First-principles data

compound, space group, system, measured, method, remark, result
TaCu₂, P6/mmm, -, -, EAM (force field), -, bulk elastic modulus 138 GPa
Li2ScAlO4, I-42m, -, -, PET-OMAD-S (machine-learned potential), without LO-TO splitting, top zone-centre optical mode 672 1/cm
MoPdNi₄, F4̄3m, -, -, r²SCAN+rVV10, -, N(E) within ~0.2 eV of E_F 0.870 states/eV per atom
Hf4CuC2S, P-6m2, -, -, optB88-vdW, -, formation energy per atom -1.00 eV/atom
AgTi, P6̄m2, -, -, DFT (PBEsol), -, room-temperature resistivity 52.7 micro-ohm cm
Sr₂MgIn₃, Cm, -, -, DFT (PBEsol), -, bulk elastic modulus 37 GPa
PbSb2O6-type CaSb₂O₆, P3̄1m, -1.5% (0001) biaxial strain, -, DFT (PBEsol), -, theoretical E_g^dir 3.439 eV
orthorhombic OsB₂, -, -2% (001) biaxial strain, "unstrained OsB2 (Pmmn): band gap 0 eV (a metal, no gap)", WC, -, theoretical bandgap 0.00 eV
TiO₂-B, -, uniaxial strain ε = +1% along [010], "TiO2 (C2/m): highest zone-centre phonon 857 cm⁻¹ (nanostructure, Raman spectroscopy)", DFT (PBEsol), without LO-TO splitting, top zone-centre optical mode 833 1/cm
In₂BiSbTe₄, P2/m, -, -, DFT (LDA), without LO-TO splitting, top zone-centre optical mode 120 1/cm
Ta₂V₃Ni, R3̄m, -, -, hybrid DFT (HSE06), without LO-TO splitting, top zone-centre optical mode 359 1/cm
BaMnWO₆, P312, uniaxial strain ε = +2% along [112̄0], -, evGW@r²SCAN, -, theoretical bandgap 4.53 eV